First-principles data

crystal  space group  lab value  method  result
zircon erbium orthovanadate  -  volume 13.17 Å³/atom (diffraction)  vdW-DF3-opt2  V/N 13 A^3/atom
bismuthinite (Bi2S3)  Pnma  cohesive energy 1393.7 kJ/mol (298.15 K, enthalpy of atomisation at 298 K)  r2SCAN+rVV10  atomization energy per atom 3.32 eV/atom